crystal  space group  case  theory  remark  magnetic moment [μ_B/atom]  expt.
LuCrAsS  P4/nmm  -  PBE  -  0.0  -
Mn<sub>2</sub>NbO<sub>8</sub>Ti  Cmmm  -  r2SCAN  not the ground state  0.6  -
Cu<sub>2</sub>FeNi<sub>4</sub>Pt  P4mm  -  PBE  -  0.6  -
PdFe  Pm-3m  -  LDA  not the ground state  1.7  Fe0.5Pd0.5 (alloy, Fm-3m): saturation moment per atom 1.586 μB
Li<sub>3</sub>Ni<sub>3</sub>O<sub>8</sub>V  R-3m  -  PBEsol  -  0.3  -
CrNbO4  Cmmm  +1.5% uniaxial strain along [010]  r2SCAN  -  0.5  -
Fe4STe3  P4mm  -  PBE+D3(BJ)  -  0.6  -
CrCuS<sub>2</sub>  R3m  -  LDA  -  0.7  -
AlCrFeSb  P2<sub>1</sub>  uniaxial strain ∥ [001]: -2%  PBE  -  1.0  -
Co<sub>3</sub>Ge<sub>2</sub>Nb<sub>3</sub>Si  P-62m  -3% (10-10) biaxial strain, out-of-plane dimension fixed  PBEsol  -  0.1  -
Ti2NbVS8  Pmmm  -  SCAN  -  0.1  -
IrNa<sub>4</sub>O<sub>4</sub>  I4/m  uniaxial strain ∥ [110]: -3.6%  LDA  -  0.3  -
Ba<sub>3</sub>CaMn<sub>4</sub>O<sub>12</sub>  P-3m1  -  rSCAN  not the ground state  0.6  -
CrSe<sub>4</sub>Ta  -  sheet, uniaxial strain of -0.8% parallel to the shortest primitive vector  optB88-vdW  -  0.4  -
AlNi<sub>2</sub>O<sub>6</sub>Sb  R3  biaxially strained by +1% in the (0001) plane  PBE  -  0.0  -
γ′-Ni3Al  Pm-3m  at 12 GPa  r2SCAN  -  0.2  Ni3Al (Pm-3m) at ambient pressure: saturation moment per atom 0.0563 μB (magnetization measurement)